Fe2SrP4O14 [P-1, triclinic] by GGA-PBE (remark: not the ground state) -> length of lattice vector a 4.890 Å, unit-cell parameter b 7.196 Å, lattice parameter c 8.034 Å [experiment: a = 4.795, b = 7.108, c = 7.83 Å (diffraction, on the paper's own axes)]